Q: What does GFN1-xTB (tight binding) give for NbW₃S₈ (P6̄m2, No. 187) (uniaxially strained by +1% along [0001])?
A: The density of states within about 0.4 eV of the Fermi energy is 0.265 states/eV per atom, the energy difference ΔE with respect to the unstrained lattice is 0.408 meV/atom and the uniaxial stress (tension positive) is 0.772 GPa.

Q: What does DFT-PBEsol give for MgCd3Te4 (Cc)?
A: The formation enthalpy is -0.48 eV per atom.

Q: What does DFT-r2SCAN give for HfSi3O8 (Fmm2) (remark: doubtful)?
A: The hole effective mass m_h* harmonically averaged over directions is 1.871 m₀.

Q: What does DFT-PBEsol give for a 2D slab of In₆Se₅S?
A: The ionisation energy is 6.08 eV.

Q: What does HSE06@PBE give for LiGaF₄ (R3̄m, No. 166)?
A: The calculated direct band gap is 6.767 eV.

Task: estimate the DFT (LDA) result for Ag₂Li₄BiSb (P4/nmm, No. 129) (uniaxially strained by +1% along [100]).
Answer: atomic volume 16.9 Å^3/atom

Q: What does PBE0@PBE give for boron arsenide (BAs) (P6̄m2, No. 187)?
A: The calculated direct band gap is 1.643 eV.
In the lab, BAs (zinc blende, F-43m) shows a smallest direct gap of 4.12 eV (300 K, spectroscopic ellipsometry).

Task: estimate the DFT-r2SCAN result for NbNO5 (P4/nmm).
Answer: m_e* 0.73 m₀

Task: estimate the DFT-PBEsol result for CaAl₂Ge₂ (P3̄m1, No. 164) (in the CaAl₂Si₂ lattice).
Answer: density of states within about 0.2 eV of the Fermi energy 0.121 states/eV per atom, isotropically averaged Drude plasma energy 2.089 eV, orientation-averaged ρλ product 61.56 10⁻¹⁶ Ω m², basal-plane resistivity scaling figure of merit (ρ_0λ) 52.98 10⁻¹⁶ Ω m² and ρλ figure of merit for c-axis transport 91.05 10⁻¹⁶ Ω m²

Task: estimate the DFT-PBEsol result for BaSrZr2O6 (Amm2) (+3% biaxial strain in the (100) plane).
Answer: m_e* 0.67 m₀

Task: estimate the PBE+D3 result for Al3As2Sb (I-4m2).
Answer: formation enthalpy -0.34 eV per atom

Q: What does DFT-PBE give for Ge5Si3 (P3m1) (+2% biaxial strain in the (0001) plane)?
A: The atomic volume is 23.3 Å^3/atom.

Q: What does MACE-MPA-0 (machine-learned potential) give for PtCoSi (P3m1, No. 156)?
A: The c44 is 75.83 GPa.

Task: estimate the HSE06@PBE result for GaB₃N₂P₂ (Pmm2, No. 25).
Answer: calculated band-gap energy 1.18 eV

Task: estimate the revPBE+U result for ordered Hf₀.₅Ti₀.₅Te₂ (P4̄m2, No. 115) (remark: doubtful).
Answer: density of states within about 0.2 eV of the Fermi energy 0.169 states/eV per atom

Q: What does DFT-PBE give for Ga3ScO6 (R3)?
A: The m_e* is 0.32 m₀.